Computed values

[DFT-PBEsol] calcium magnesium antimonide (CaMg2Sb2) (C2/m): elastic Debye temperature = 286.6 K
[DFT-r2SCAN] Ti2NbMoAl4 (Pmmm): density = 5.132 g/cm³, mean distance to the nearest neighbour = 2.743 Å, lattice constant a = 3.678 Å, lattice constant b = 4.071 Å, lattice constant c = 8.484 Å, mean distance from the Mo site to its 12 nearest neighbours = 2.796 Å
[DFT-PBEsol] Ag-Y-Al compound AgYAl (P63/mmc): lowest optical phonon at the zone centre (negative if imaginary) = 61.46 cm⁻¹
[DFT (LDA)] calcium nickel oxide (CaNi4O8) (R-3m) (remark: doubtful: it includes the strain energy of another functional's geometry): formation energy = -1.4 eV/atom
[DFT-PBEsol] CaCoOS (Cmc21): largest spin moment on one atom = 1.791 μB [expt.: CaCoOS (P63mc): ordered moment = 2.72 μB (for Co, 8 K, neutron powder diffraction)]
[G0W0+BSE] barium hexafluorozirconate (Fm-3m), constrained to the SrZrF6 lattice: binding energy of the lowest direct exciton = 3.695 eV, energy of the lowest bright exciton = 8.077 eV, refractive index at 589 nm with excitons = 1.434
[DFT (LDA)] MgWF6 (Fm-3m): lowest optical phonon at the zone centre (negative if imaginary) = -66.36 cm⁻¹
[WC] KGeSb (P3m1): bulk modulus = 29 GPa
[DFT-PBEsol] Cs2Na2SeIBr (I4mm): formation energy = -1.4 eV/atom
[Vashishta (force field)] WZ indium(III) phosphide, biaxially strained by -4.5% in the (10-10) plane: energy relative to the unstrained cell = 34.37 meV/atom, mean in-plane stress, positive in tension = -4.556 GPa
[MS-PBEl] Ga3NAs2 (I-4m2), +1.5% biaxial strain in the (001) plane: energy relative to the unstrained cell = 3.309 meV/atom, mean in-plane stress, positive in tension = 1.687 GPa
[SevenNet-l3i5 (machine-learned potential)] NdPdGa6 (P4/mmm): volume = 19 Å³/atom
[MACE-MPA-0 (machine-learned potential)] D022 vanadium trialuminide, -1.6% strain applied along the [100] axis (remark: without LO-TO splitting): highest zone-center phonon = 335 cm-1
[DFT-HSE06] Ca2HgGe (I4/mmm): volume = 26 Å³/atom
[SCAN] ordered Mg0.2Zn0.8S0.8Se0.2 (R3m) (remark: doubtful: it includes the strain energy of another functional's geometry): formation energy = -1.0 eV/atom
[DFT-r2SCAN] potassium lithium yttrium iodide (K2LiYI6) (R3): density = 3.767 g/cm³, mean distance to the nearest neighbour = 3.107 Å, lattice constant a = 8.317 Å, lattice constant c = 20.66 Å, mean distance from the Li site to its 6 nearest neighbours = 3.051 Å